Simulation summary

With PBEsol, we obtain for tetragonal MnRh₂Sb an elastic constant C12 of 145.1 GPa, an elastic constant C13 of 170.4 GPa, an elastic constant C33 of 290.1 GPa, an elastic constant C44 of 84.50 GPa, a largest spin moment on one atom of 3.582 μB and a magnetocrystalline anisotropy per volume (positive for an easy axis) of -1.635 MJ/m³. Calculations on Mg2Hf2SbAs [Cmcm] (-1% biaxial strain in the (001) plane) with r2SCAN+D3(BJ)-ATM yield a calculated band gap of 0.00 eV. With GFN1-xTB (tight binding), we obtain for Ga₂AlP₃ [Cm, No. 8] (at a pressure of 2 GPa) a volume of 21.5 Å³ per atom. Calculations on Ni4AuAgIn6 [P2/m] with PET-OMat-S (machine-learned potential) yield a formation energy of -0.11 eV per atom. Calculations on TaAg₄ [C2/m, No. 12] with PBEsol yield a transverse speed of sound in a polycrystal of 1.809 km/s and an elastic Debye temperature of 238.0 K. Calculations on Gd₂Pd₆In [P3̄m1, No. 164] with r2SCAN+SOC (remark: doubtful) yield a density of states within about 0.2 eV of the Fermi level of 0.355 states/eV per atom. Calculations on Hf₂TiSe₆ [C2/m, No. 12] with LDA (remark: doubtful: it includes the strain energy of another functional's geometry) yield a formation energy of -1.27 eV per atom. Calculations on In₆WO₁₂ [R3̄, No. 148] ((101̄0) biaxial strain, ε = +0.8%) with HSE06 yield a volume of 12.4 Å³ per atom. In experiments on unstrained In6WO12 (R-3), the volume is 12.19 Å³/atom (diffraction).